Computed values

* MoPt2Si3 [Pmc21, no. 26]: PET-OMat-S (machine-learned potential) volume 15.0 Å³ per atom [experimental value: volume = 14.57 Å³/atom (293 K, diffraction)]
* AlCo2Fe [Fm-3m, no. 225], +1% [001] uniaxial strain: EAM (force field) volume 12.2 Å³ per atom
* AgAsIIn [R3m, no. 160], (11-20)-plane biaxial strain: -3%: DFT (LDA) volume 28.9 Å³ per atom
* B5N8Sb3 [Pmm2, no. 25], under 1 GPa pressure: rev-vdW-DF2 volume 12.3 Å³ per atom
* Li [Im-3m, no. 229]: DFT-PBEsol volume 19.8 Å³ per atom [experimental value: volume = 21.05 Å³/atom (20 K, diffraction)]
* CuTa [R-3m, no. 166]: EAM (force field) volume 14.3 Å³ per atom
* MoN4NbTaW [Pmm2, no. 25]: CHGNet 0.3.0 (machine-learned potential) volume 10.6 Å³ per atom
* Cs2I6PbV [Fm-3m, no. 225]: revPBE volume 45.9 Å³ per atom
* orthorhombic N2SiZn [Pna21, no. 33], +0.75% [100] uniaxial strain: MACE-MPA-0+D3(BJ) (machine-learned potential) volume 10.4 Å³ per atom
* vacancy-ordered double perovskite Cl6Rb2W, (111)-plane biaxial strain: -2%: DFT-PBEsol volume 25.5 Å³ per atom [experimental value: unstrained Cl6Rb2W (Fm-3m): volume = 27.42 Å³/atom (293 K, diffraction)]
* quartz (O2Si) [P3221, no. 154], (0001)-plane biaxial strain: +0.5%: non-SCC DFTB (tight binding) volume 12.4 Å³ per atom [experimental value: unstrained O2Si (P3221): volume = 12.56 Å³/atom (298 K, diffraction)]
* B3C3Ce [R3m, no. 160]: DFT-PBEsol volume 9.4 Å³ per atom
* Ge3SiTi2 [C2, no. 5], -0.5% [001] uniaxial strain: PET-MAD-S 1.6 (machine-learned potential) volume 15.3 Å³ per atom
* WMoTeSe3 [P1], +2% uniaxial strain along [001]: r2SCAN+rVV10 volume 22.2 Å³ per atom
* BaO6SnTi2 [P4/mmm, no. 123]: SevenNet-0 (machine-learned potential) volume 12.7 Å³ per atom
* Si2W [Fm-3m, no. 225]: PET-OMat-S (machine-learned potential) volume 17.1 Å³ per atom [experimental value: Si2W (I4/mmm): volume = 13.48 Å³/atom (diffraction)]
* Al3BiSb2 [I-4m2, no. 119]: DFT-PBE volume 31.2 Å³ per atom
* B27 SiTi, -3.6% [010] uniaxial strain: SevenNet-0 (machine-learned potential) volume 14.9 Å³ per atom
* Cr2MoO9 [P4/mmm, no. 123], under 5 GPa pressure: DFT-PBEsol volume 12.0 Å³ per atom
* TaW [P2/m, no. 10]: EAM (force field) volume 16.8 Å³ per atom
* GeMg2 [P63/mmc, no. 194]: SevenNet-0 (machine-learned potential) volume 19.7 Å³ per atom
* AuBiF4 [Cmmm, no. 65]: DFT (LDA) (remark: doubtful: it relaxed to a cell whose proportions differ from the given one's by over 8%) volume 17.5 Å³ per atom
* Mo2S3Se [P3m1], +1% uniaxial strain along [11-20]: DFT (LDA) volume 17.6 Å³ per atom
* B2CrFe4Si [I4/mcm, no. 140], under 5 GPa pressure: MACE-MPA-0 (machine-learned potential) volume 9.4 Å³ per atom